Calculated properties

* KTiOSe (Pmm2), +0.75% biaxial strain in the (100) plane: PBEsol lattice constant a 3.474 Å, lattice constant b 4.279 Å, lattice constant c 6.280 Å, density 3.236 g/cm³, mean distance to the nearest neighbour 2.242 Å, shortest distance from O to its first shell of neighbours 1.914 Å
* HfZr4C2N3 (Cm), -2.4% biaxial strain in the (001) plane: PBE lattice constant a 10.61 Å, lattice constant b 3.197 Å, lattice constant c 8.088 Å, density 8.434 g/cm³, mean distance to the nearest neighbour 2.264 Å, shortest distance from C to its first shell of neighbours 2.245 Å
* ReMo2TaS8 (Pmm2), (010) in-plane biaxial strain of +1%: PBE+D3(BJ) lattice constant a 3.195 Å, lattice constant b 12.06 Å, lattice constant c 5.533 Å, density 6.349 g/cm³, mean distance to the nearest neighbour 2.407 Å, shortest distance from S to its first shell of neighbours 2.396 Å
* B2 IrAl (Pm-3m): PBE lattice constant a 3.016 Å, density 13.27 g/cm³, mean distance to the nearest neighbour 2.612 Å; vs experimental value: a = 2.977 Å (B2), density = 13.709 g/cm³ (X-ray)
* Zn2La (P6/mmm), at 2 gigapascals: PBEsol lattice constant a 4.580 Å, lattice constant c 3.431 Å, density 7.186 g/cm³, mean distance to the nearest neighbour 2.813 Å, shortest distance from Zn to its first shell of neighbours 2.644 Å, longest distance from Zn to its first shell of neighbours 2.644 Å
* MnCoNi6 (P4/mmm): PBE lattice constant a 3.545 Å, lattice constant c 7.115 Å, density 8.656 g/cm³, mean distance to the nearest neighbour 2.488 Å, shortest distance from Mn to its first shell of neighbours 2.507 Å, longest distance from Mn to its first shell of neighbours 2.540 Å
* Ge4Si3C (Cm), (001) in-plane biaxial strain of -1.2%: r2SCAN lattice constant a 13.66 Å, lattice constant b 3.712 Å, lattice constant c 6.477 Å, density 4.371 g/cm³, mean distance to the nearest neighbour 2.170 Å, shortest distance from Si to its first shell of neighbours 1.947 Å
* Hf2CN (R-3m), (0001) in-plane biaxial strain of +1%: PBEsol lattice constant a 3.251 Å, lattice constant c 15.67 Å, density 13.30 g/cm³, mean distance to the nearest neighbour 2.282 Å, shortest distance from C to its first shell of neighbours 2.278 Å, longest distance from C to its first shell of neighbours 2.278 Å
* SnTiS4, 2D form: PBE lattice constant a 3.550 Å, lattice constant b 6.301 Å, mean distance to the nearest neighbour 2.485 Å, height between the outermost atoms 2.904 Å
* BiTaF8 (Cmmm), at 1.5 GPa: PBE+D3(BJ) lattice constant a 5.131 Å, lattice constant b 7.166 Å, lattice constant c 7.346 Å, density 6.663 g/cm³, mean distance to the nearest neighbour 2.015 Å
* ordered Sn0.5Ge0.5O2 (Pmn21), (001) in-plane biaxial strain of -2.4%: PBE lattice constant a 3.019 Å, lattice constant b 9.115 Å, lattice constant c 4.769 Å, density 6.462 g/cm³, mean distance to the nearest neighbour 1.957 Å, shortest distance from Sn to its first shell of neighbours 2.026 Å
* Zn2SO (Cm): PBEsol lattice constant a 6.105 Å, lattice constant b 10.43 Å, lattice constant c 5.704 Å, density 4.905 g/cm³, mean distance to the nearest neighbour 2.063 Å, β of the conventional cell 90.00 °
* Ga4Al4P3As5 (Pm), +1.6% uniaxial strain along [010]: PBEsol lattice constant a 6.786 Å, lattice constant b 4.004 Å, lattice constant c 12.93 Å, density 4.038 g/cm³, mean distance to the nearest neighbour 2.401 Å, shortest distance from P to its first shell of neighbours 2.364 Å
* Li4RbCsCl6 (C2/m), (001) in-plane biaxial strain of -1%: PBE lattice constant a 6.833 Å, lattice constant b 12.45 Å, lattice constant c 6.911 Å, density 2.630 g/cm³, mean distance to the nearest neighbour 2.569 Å, shortest distance from Rb to its first shell of neighbours 3.416 Å
* cubic PbTiO3 (Pm-3m): PBE lattice constant a 3.964 Å, density 8.080 g/cm³, mean distance to the nearest neighbour 2.146 Å; vs experimental value: a = 3.964 Å (cubic perovskite, cubic phase); PbTiO3 (P4mm): density = 7.9 g/cm³ (single crystal)
* Al2ScYN4 (Pmm2), (001) in-plane biaxial strain of -1%: PBE lattice constant a 3.048 Å, lattice constant b 4.546 Å, lattice constant c 6.217 Å, density 4.700 g/cm³, mean distance to the nearest neighbour 2.102 Å, shortest distance from N to its first shell of neighbours 2.021 Å
* hcp Y (P63/mmc): PBEsol lattice constant a 3.598 Å, lattice constant c 5.562 Å, density 4.735 g/cm³, mean distance to the nearest neighbour 3.471 Å; vs experimental value: a = 3.67 Å (hcp, 99.5% pure), density = 4.47 g/cm³
* NbMo (Cmmm): PBEsol lattice constant a 3.196 Å, lattice constant b 4.547 Å, lattice constant c 4.481 Å, density 9.632 g/cm³, mean distance to the nearest neighbour 2.752 Å, shortest distance from Nb to its first shell of neighbours 2.752 Å
* Mo2HfN3 (C2/m): PBEsol lattice constant a 12.49 Å, lattice constant b 2.919 Å, lattice constant c 7.563 Å, density 10.99 g/cm³, mean distance to the nearest neighbour 2.173 Å, β of the conventional cell 115.3 °
* CdZnO2 (Cm), -1.5% biaxial strain in the (001) plane: r2SCAN lattice constant a 12.30 Å, lattice constant b 3.350 Å, lattice constant c 8.319 Å, density 6.282 g/cm³, mean distance to the nearest neighbour 2.021 Å, shortest distance from O to its first shell of neighbours 1.957 Å
* HfTi2CN2 (P3m1): PBE lattice constant a 3.109 Å, lattice constant c 15.13 Å, density 8.238 g/cm³, mean distance to the nearest neighbour 2.175 Å, shortest distance from Ti to its first shell of neighbours 2.145 Å, longest distance from Ti to its first shell of neighbours 2.219 Å
* monoclinic Nb6C5 (C2/m), (001) in-plane biaxial strain of +1.2%: PBEsol lattice constant a 5.506 Å, lattice constant b 9.515 Å, lattice constant c 5.400 Å, density 7.714 g/cm³, mean distance to the nearest neighbour 2.136 Å, shortest distance from C to its first shell of neighbours 2.102 Å; vs experimental value: Nb6C5 (C2/m): a = 5.447, b = 9.435, c = 5.447 Å (diffraction, on the paper's own axes)
* SrHfMn2Ga10 (Pmmm), -1.2% biaxial strain in the (001) plane: LDA lattice constant a 4.086 Å, lattice constant b 6.647 Å, lattice constant c 8.351 Å, density 7.857 g/cm³, mean distance to the nearest neighbour 2.535 Å, shortest distance from Mn to its first shell of neighbours 2.392 Å
* Hg2Cd4SeS5 (P3m1), (11-20) in-plane biaxial strain of +1.5%: PBEsol lattice constant a 4.193 Å, lattice constant c 20.68 Å, density 5.839 g/cm³, mean distance to the nearest neighbour 2.550 Å, shortest distance from Hg to its first shell of neighbours 2.556 Å, longest distance from Hg to its first shell of neighbours 2.561 Å